Calculated properties

Q: What does MS2 give for orthorhombic Cs2HgSn3Se8 (space group P212121)?
A: The unit-cell edge length a is 8.064 Å, the cell parameter along the b axis is 13.091 Å and the lattice parameter c is 18.751 Å.
Experiment gives Cs2HgSn3Se8 (P212121) a = 7.92, b = 12.666, c = 18.538 Å (293 K, diffraction, on the paper's own axes).

Q: What does r2SCAN+D3 give for monoclinic NiPS3 (space group C2/m)?
A: The unit-cell edge length a is 5.798 Å, the cell parameter along the b axis is 10.039 Å, the lattice parameter c is 6.598 Å and the beta is 106.94 degrees.
In the lab, it shows a = 5.816, b = 10.074, c = 6.621 Å (monoclinic layered, single crystal, 293 K, single-crystal XRD, on the paper's own axes).

Q: What does r²SCAN give for TiBr4 (space group Pa-3)?
A: The unit-cell edge length a is 11.484 Å.
Experiment gives it a = 11.27 Å (D1_1 (SnI4 type), diffraction).

Q: What does MS2 give for beta-RuP4 (space group P-1)?
A: The unit-cell edge length a is 4.721 Å, the cell parameter along the b axis is 7.160 Å, the lattice parameter c is 7.524 Å, the lattice angle α is 111.14 degrees, the beta is 90.42 degrees and the unit-cell parameter γ is 100.37 degrees.
When it is measured, a = 4.713 Å (diffraction, on the paper's own axes).

Task: estimate the revPBE result for tetragonal Na2Ti2Sb2O (space group I4/mmm).
Answer: unit-cell edge length a 4.192 Å and lattice parameter c 17.005 Å
In the lab, it shows a = 4.144, c = 16.561 Å (anti-K2NiF4 type).

Q: What does vdW-DF2 give for antifluorite K2O (space group Fm-3m)?
A: The unit-cell edge length a is 6.511 Å.
In the lab, K2O (Fm-3m) shows a = 6.449 Å (antifluorite).

Task: estimate the r²SCAN result for tetragonal PdPb2 (space group I4/mcm).
Answer: unit-cell edge length a 6.935 Å and lattice parameter c 5.903 Å
In experiments on it, a = 6.859, c = 5.838 Å.

Q: What does DFT-LDA give for Pd2ZrIn (space group Fm-3m)?
A: The unit-cell edge length a is 6.475 Å.
Measurements on it find a = 6.553 Å (polycrystal, powder X-ray diffraction).

Task: estimate the r2SCAN+D3 result for delafossite CuGaO2 (space group R-3m).
Answer: unit-cell edge length a 2.953 Å and lattice parameter c 17.122 Å
As measured, CuGaO2 (R-3m) has a = 3.028, c = 17.112 Å (diffraction).

Task: estimate the vdW-DF3-opt2 result for hexagonal CrH (space group P63/mmc).
Answer: unit-cell edge length a 2.658 Å and lattice parameter c 4.320 Å
In the lab, it shows a = 2.719, c = 4.433 Å (powder, 8 K, neutron diffraction).

Task: estimate the revPBE result for monoclinic CsInTe2 (space group C2/c).
Answer: unit-cell edge length a 12.948 Å, cell parameter along the b axis 12.949 Å, lattice parameter c 18.857 Å and beta 99.90 degrees

Q: What does r2SCAN0 give for B2 YIr?
A: The unit-cell edge length a is 3.409 Å.
In the lab, it shows a = 3.4 Å.

Q: What does optB86b-vdW give for tetragonal Bi2O2Se (space group I4/mmm)?
A: The unit-cell edge length a is 3.902 Å and the lattice parameter c is 12.261 Å.
In experiments on it, a = 3.88, c = 12.16 Å (tetragonal layered).

Task: estimate the SCAN result for orthorhombic YTiO3.
Answer: unit-cell edge length a 5.703 Å, cell parameter along the b axis 7.582 Å and lattice parameter c 5.302 Å
In the lab, it shows a = 5.692, b = 7.623, c = 5.343 Å (290 K, X-ray diffraction, on the paper's own axes).

Q: What does B3LYP give for L12 Zr3Al?
A: The unit-cell edge length a is 4.407 Å.
In experiments on Zr3Al (Pm-3m), a = 4.372 Å (Cu3Au type).

Q: What does SCAN give for type-II clathrate Na3Si17?
A: The unit-cell edge length a is 14.664 Å.
Experiment gives it a = 14.712 Å (clathrate-II, 300 K, synchrotron powder XRD).

Q: What does r2SCAN+rVV10 give for TiMn2 (space group P63/mmc)?
A: The unit-cell edge length a is 4.956 Å and the lattice parameter c is 7.867 Å.
When TiMn2 (P63/mmc) is measured, a = 4.825, c = 7.917 Å (C14).

Q: What does rVV10 give for Pb3BiV3O12 (space group Cc)?
A: The unit-cell edge length a is 10.862 Å, the cell parameter along the b axis is 15.354 Å, the lattice parameter c is 9.404 Å and the beta is 125.29 degrees.

Task: estimate the HSEsol result for α-Ta5Si3 (space group I4/mcm).
Answer: unit-cell edge length a 6.477 Å and lattice parameter c 11.815 Å
Experimentally, Ta5Si3 (I4/mcm) has a = 9.88 Å (T1, tetragonal).

Q: What does r²SCAN give for cubic Bi12SiO20 (space group I23)?
A: The unit-cell edge length a is 10.147 Å.
In experiments on it, a = 10.103 Å (single crystal).

Q: What does HSEsol give for TlTiO(PO4) (space group Pna21)?
A: The unit-cell edge length a is 12.850 Å, the cell parameter along the b axis is 6.445 Å and the lattice parameter c is 10.485 Å.
Measurements on TlTiO(PO4) (Pna21) find a = 12.906, b = 6.468, c = 10.519 Å (293 K, diffraction, on the paper's own axes).

Task: estimate the r2SCAN+D3 result for orthorhombic CaSi2B2O8 (space group Pnma).
Answer: unit-cell edge length a 7.995 Å, cell parameter along the b axis 7.715 Å and lattice parameter c 8.747 Å
In experiments on CaSi2B2O8 (Pnma), a = 8.047 Å (powder, 298 K, Guinier-Hagg XRD with Si standard, on the paper's own axes).

Q: What does r2SCAN+D3 give for demicheleite-(I) (BiSI)?
A: The unit-cell edge length a is 8.610 Å, the cell parameter along the b axis is 4.174 Å and the lattice parameter c is 10.370 Å.
Experimentally, it has a = 8.513, b = 4.176, c = 10.262 Å (powder X-ray diffraction, on the paper's own axes).

Q: What does r²SCAN give for cubic CdTe?
A: The unit-cell edge length a is 6.554 Å.
In experiments on CdTe (F-43m), a = 6.481 Å.